Calculated properties

Calculations on a neutral V vacancy (next to 8 V) in V3W in Fm-3m (32-atom cell) with WC yield a near-Fermi-level density of states (DOS, window half-width ≈ 0.4 eV) of 1.356 states/eV per atom.

With DFT (r2SCAN), we obtain for Ti substituting for Hf (3-fold site) in Hf₄CrN₃ in P6₃/mmc (4.17% Ti substitution) a near-Fermi-level density of states (DOS, window half-width ≈ 0.4 eV) of 0.379 states/eV per atom, a degree of spin polarisation around EF of 14.28 %, a net spin magnetisation per cell of 8.396 μ_B and a highest spin moment of any atom of 3.055 μ_B.

With DFT-PBEsol, we obtain for Lu₂Ge₂O₇ in C2/m a volume of 13.5 A^3/atom. Measurements on Lu2Ge2O7 (P41212) find a volume of 12.57 Å³/atom (diffraction).

With SevenNet-l3i5+D3(BJ) (machine-learned potential), we obtain for AgSCO₃F₃ in R3̄ a formation energy of -1.26 eV per atom.

With DFT-PBEsol, we obtain for Mg2Cd4Te3Se3 in P1 a volume of 30.6 A^3/atom.

Calculations on the TaW₂Mo₂(0001) surface in R3̄m (13.7 Å thick film) with DFT (LDA) yield a work function φ of 4.30 eV.

Calculations on a slab cut parallel to the (001) plane of SrNi₂In₂ (thickness: approx. 10 Å, indexing: ordered cell, substitution: Tl for outermost In) with DFT-PBEsol yield a mean NN distance of 2.584 angstrom, an out-of-plane distance between the outermost atoms of 9.024 angstrom and a substituent–host nearest-neighbor distance in the film of 2.604 angstrom.

Calculations on Al₃Sc₆In₂GaN₁₂ in P1̄ with DFT (LDA) (remark: doubtful: it includes the strain energy of another functional's geometry) yield a formation energy of -1.48 eV per atom.